Simulation summary

Calculations on orthorhombic Zr-Ru-Pd compound Zr6Ru5Pd (No. 71) with PET-MAD-S 1.6 (machine-learned potential) yield a B_0 of 135 GPa.

Calculations on the neutral Va(Mo) defect in orthorhombic VMo2NbO8 (vanadium molybdenum niobium oxide) (No. 65) (24-atom host supercell, chemical potentials taken from the elemental phases) with r2SCAN (remark: not the ground state) yield a formation energy of 3.5 eV.

With r2SCAN, we obtain for the Al(Ge) defect in hexagonal La2Ni2GeAs (No. 187) (substitution level 1/4) a ΔE_sub of 1.3 eV.

With r2SCAN, we obtain for a (11-20) surface slab of BaCdOS (thickness: approx. 8 Å, indexing: ordered cell, substitution: Ca for outermost Ba) an E_vac − E_VBM of 5.6 eV.

With WC, we obtain for the neutral Va(Ag) defect (12-fold site) in monoclinic Sc-Ag-Zn compound ScAg8Zn4 (No. 12) (26-atom host supercell, chemical potentials taken from the elemental phases) (remark: doubtful: it includes the strain energy of another functional's geometry) a formation energy of 1.3 eV.

With HSE03, we obtain for MgRh3B (Amm2) a DOS near E_F (about ±0.4 eV) of 0.548 states/eV per atom.

Calculations on a neutral Br vacancy in FrNiBr3 (P63/mmc) (30-atom cell, from the pure elements) with HSE06 (remark: doubtful: it includes the strain energy of another functional's geometry) yield a formation energy of 2.3 eV.

With HSE06, we obtain for orthorhombic MgSc2SnSi (magnesium scandium tin silicide) (No. 26) a DOS near E_F (about ±0.4 eV) of 0.282 states/eV per atom.

Calculations on the (10-10) surface of hexagonal LiCl (lithium chloride) (No. 194) (d_slab = 12.3 Å) with r2SCAN yield an E_vac − E_VBM of 7.9 eV.

Calculations on monoclinic Sr3In4Ge2 (strontium indium germanide) (No. 12) with PET-OMat-S (machine-learned potential) yield a ΔE_f of -0.4 eV atom⁻¹.

With PBEsol+SOC, we obtain for U2Co2In (P4/mbm) a DOS near E_F (about ±0.4 eV) of 1.917 states/eV per atom.

Calculations on Ag3BiO4 (P-43n) with WC (remark: doubtful: it includes the strain energy of another functional's geometry) yield a ΔE_f of -0.4 eV atom⁻¹.

With LDA, we obtain for a 2D form of monoclinic GaAl2Te3 (gallium aluminum telluride) (No. 12) (2L) an E_vac − E_CBM of 3.4 eV.

With r2SCAN, we obtain for the neutral Pt(Ag) defect in monoclinic Ru-Pt-Ag compound Ru2PtAg (No. 8) (supercell of 36 atoms) a DOS near E_F (about ±0.4 eV) of 0.851 states/eV per atom.

With PET-OMat-S (machine-learned potential), we obtain for the (11-20) surface of rhombohedral MgHgZn2S4 (magnesium mercury zinc sulfide) (No. 160) (d_slab = 7.8 Å) a surface energy of 0.3 J/m².

Calculations on the neutral Va(Ca) defect in cubic CaLa3Se4 (calcium lanthanum selenide) (No. 221) (supercell of 32 atoms) with r2SCAN yield a mean outward relaxation of the nearest neighbours around the defect of 0.103 Å and a maximum change in position of a host atom of 0.103 Å.

With PBEsol+D3(BJ), we obtain for a neutral H interstitial in Cu7P (Fm-3m) (32-atom cell, Cu-rich) (remark: doubtful: it includes the strain energy of another functional's geometry) a formation energy of 0.3 eV.

With rMS-RPBEl, we obtain for a monoclinic InAl4As2Sb3(010) slab (No. 8) (d_slab = 4.3 Å) (remark: doubtful: it includes the strain energy of another functional's geometry) a surface energy of 0.4 J/m².

With PBEsol, we obtain for the (010) surface of Zr6C2O (Pnnm) (8.5 Å film) a surface energy of 2.4 J/m².

Calculations on the (010) surface of orthorhombic CaIr2B2 (calcium iridium boride) (No. 70) (d_slab = 4.6 Å) with vdW-DF-cx yield a work function φ of 4.1 eV.

With PBEsol, we obtain for the (11-20) surface of trigonal TiCo2P2 (titanium cobalt phosphide) (No. 164) (d_slab = 5.4 Å) a work function φ of 4.6 eV.

With PBEsol, we obtain for a hexagonal Ta-Sn compound TaSn2(0001) slab (No. 181) (d_slab = 14.8 Å) a surface energy of 1.4 J/m².

Calculations on orthorhombic Ba2PdO3 (barium palladium oxide) (No. 71) with MACE-MPA-0 (machine-learned potential) yield a ΔE_f of -2.1 eV atom⁻¹.

With PBEsol, we obtain for the (010) surface of orthorhombic CoNi3Si4 (cobalt nickel silicide) (No. 26) (d_slab = 11.3 Å) a work function φ of 4.4 eV.

Calculations on the neutral F(i) defect in orthorhombic Cu2GaAlO4 (copper gallium aluminum oxide) (No. 51) (supercell of 32 atoms) with optB88-vdW yield a net spin magnetization integrated over the cell of 0.999 μ_B and a maximum site-projected spin moment of 0.286 μ_B.

With HSE06, we obtain for a neutral Sc vacancy (11-fold site) in Sc5Pd2As (Fmmm) (32-atom cell, from the pure elements) (remark: doubtful: it includes the strain energy of another functional's geometry) a formation energy of 2.4 eV.

With MS1, we obtain for trigonal SrZnO2 (strontium zinc oxide) (No. 152) a calculated bandgap of 2.6 eV. Experimentally, SrZnO2 (Pnma) has a band gap of 3.95 eV (nanostructure, optical absorption edge).

With BEEF-vdW, we obtain for the P(N) defect (next to 6 Nb) in hexagonal ZrNb3N4 (zirconium niobium nitride) (No. 187) (substitution level 1/16) (remark: doubtful: it includes the strain energy of another functional's geometry) a ΔE_sub of 2.8 eV.

Calculations on a neutral O vacancy (site 5 of 8) in HfZr3O8 (Cm) (36-atom cell) with HSE06 yield a calculated maximum gap around the Fermi energy of 3.731 eV and a calculated energy gap between occupied and unoccupied states of 1.926 eV.

With HSE06, we obtain for the (100) surface of ZrTa2C (Cmmm) (7.2 Å film) a calculated bandgap of 0.0 eV.

Calculations on monoclinic Mg3Zn4S7 (magnesium zinc sulfide) (No. 8) with HSE06 yield a calculated maximum gap around the Fermi energy of 3.753 eV and a calculated energy gap between occupied and unoccupied states of 3.753 eV.

With LDA, we obtain for the (001) surface of BeP2 (P21/c) (10.3 Å film) (remark: doubtful: it includes the strain energy of another functional's geometry) a surface energy of 1.3 J/m².